DFT results

* monoclinic InSiTe₂S (C2, No. 5), under 0.5 GPa: r2SCAN+D3(BJ)-ATM calculated E_g 0.81 eV
* monoclinic PdAu (Cm, No. 8): DFT-PBEsol calculated E_g 0.00 eV
* tetragonal Mo₅W (P4/mmm, No. 123): DFT-PBEsol cell volume per atom 15.4 Å3/atom
* orthorhombic MgCd₃SeTe₃ (Amm2, No. 38): DFT (r2SCAN) compression modulus 42 GPa
* rhombohedral ordered ZnS₀.₂Te₀.₈ (R3m, No. 160): PET-MAD-S 1.6 (machine-learned potential) (remark: without LO-TO splitting) ω_max(Γ) 303 cm^-1
* monoclinic Te₄Sb₃AsSe₂ (Cm, No. 8): HSE06+D3(BJ) calculated minimum direct band gap 0.298 eV, directional harmonic mean hole mass ⟨1/m_h*⟩⁻¹ 0.180 m0
* monoclinic Pt₄Ni (C2/m, No. 12): optPBE-vdW calculated E_g 0.00 eV
* wurtzite boron arsenide (P6₃mc, No. 186), [0001] axis strained uniaxially by -3%: DFT (r2SCAN) calculated minimum direct band gap 2.091 eV [measured: unstrained BAs (zinc blende, F-43m): smallest direct gap 4.12 eV (300 K, spectroscopic ellipsometry)]